Computed values

crystal & symmetry & case & theory & remark & calculated smallest direct gap [eV] & experiment \\
\hline
ordered PbS₀.₈Te₀.₂ (11-20) & R-3m, rhombohedral & 8.6 Å thick film & optB86b-vdW & - & 1.279 & - \\
Mg₃O₂Se (11-20) & P-3m1, trigonal & 5.0 Å thick film & DFT-PBE & - & 0.183 & - \\
β-H₂CdO₂ & - & 2D slab, 1-layer & GLLB-SC & - & 5.274 & - \\
pyrite-type zinc diselenide (110) & Pa-3, cubic & 4.5 Å thick film & DFT-PBE & - & 1.213 & - \\
hafnium dioxide (HfO₂) & P4₂/nmc, tetragonal & (100) surface, 10.8 Å thick film & PBE0@PBE & - & 6.399 & bulk HfO2 (phase not stated): smallest direct gap 5.9 eV \\
monoclinic disilver carbonate & - & - & DFT-r2SCAN & - & 1.530 & - \\
sodium yttrium tetrafluoride (NaYF₄) & - & slab cut parallel to the (11-20) plane, film thickness ~8 Å, {110}-oriented with respect to the parent cubic axes, Tl in place of the outermost Y & HSEsol & - & 5.671 & - \\
Li2PdO2 & Immm & (010) surface, 7.6 Å film & DFT-PBE & - & 1.292 & - \\
BiSbTe₃ & C2/m, monoclinic & - & DFT-HSE06 & - & 0.277 & - \\
zinc-blende TiC & F-43m & (110) surface, 11.7 Å film & r²SCAN+rVV10 & - & 0.511 & - \\
antifluorite dilithium sulfide (110) & - & 10.1 Å thick film & DFT-HSE06 & - & 4.440 & - \\
ordered GaTe₀.₅Se₀.₅ & R3m, rhombohedral & 2D slab, 3 ML & HSE06@PBE & - & 1.204 & GaTe0.5Se0.5 (alloy, monoclinic, C2/m): band gap 1.8 eV (nanostructure, photoluminescence) \\
LiScS₂ & R-3m, rhombohedral & - & DFT-PBEsol & - & 2.355 & - \\
ThAgPO (100) & P4/nmm, tetragonal & 9.9 Å thick film & DFT-r2SCAN & doubtful: the gap is so narrow that the bands may be crossed or inverted & 0.177 & - \\
NaBiF4 & R-3m & - & HSE06@PBE & - & 6.008 & - \\
BiCuSeO (100) & P4/nmm, tetragonal & 7.9 Å thick film & DFT-PBE & - & 0.517 & - \\
rhombohedral antimony(III) iodide & R-3, rhombohedral & 2D slab, 2 ML & DFT-HSE06 & - & 2.717 & bulk SbI3 (R-3): band gap 2.3 eV \\
ordered Hf₀.₅Zr₀.₅O₂ (010) & Pmmn, orthorhombic & 5.4 Å thick film & HSE06@PBE & - & 4.410 & - \\
LiSbS₂ (001) & C2/c, monoclinic & 8.2 Å thick film & DFT-PBEsol & - & 0.452 & - \\
ordered Cd₀.₅Zn₀.₅Cl₂ & C2/m, monoclinic & 2D slab, 2 ML & HSE06@PBE & - & 5.319 & - \\
B3SbAs2 & Imm2 & (010) surface, 15.7 Å film & HSEsol & - & 1.784 & - \\
LiScTe2 & R3m & (11-20) surface, 9.2 Å film & DFT-PBEsol & - & 0.799 & - \\
ordered In₀.₈Al₀.₂P₀.₆Sb₀.₄ (11-20) & R3m, rhombohedral & 8.6 Å thick film & PBE0 & - & 2.334 & - \\
LiInSe2 & Pna21 & (010) surface, 4.3 Å film & PBE+D3 & - & 2.252 & bulk LiInSe2 (Pna21): band gap 2.83 eV (300 K, UV-vis-NIR transmission) \\
Tl₃Cl₂I (11-20) & P-6m2, hexagonal & 6.9 Å thick film & PBE0@PBE & - & 3.955 & - \\
NaSrP (10-10) & P-62m, hexagonal & 20.0 Å thick film & PBE0@PBE & - & 1.871 & - \\
PbTiCl₆ & R3, rhombohedral & - & HSE03 & - & 2.884 & - \\
Si₃As₃N (0001) & P6₃/m, hexagonal & 3.8 Å thick film & HSE06@PBE & - & 2.935 & - \\
PbCdSSe (11-20) & R3m, rhombohedral & 10.4 Å thick film & DFT-PBE & - & 1.758 & - \\
InGaAl2N4 & Cm & (010) surface, 6.5 Å film & DFT (LDA) & - & 1.607 & - \\
lanthanum lutetium oxide (LaLuO₃) & P3m1, trigonal & (11-20) surface, 3.8 Å thick film & DFT-PBEsol & - & 3.016 & LaLuO3 (Pnma): optical gap 5.6 eV (at an unstated temperature, on a single crystal) \\
KY₂AgO₄ & C2/m, monoclinic & - & HSE06@PBE & - & 4.158 & - \\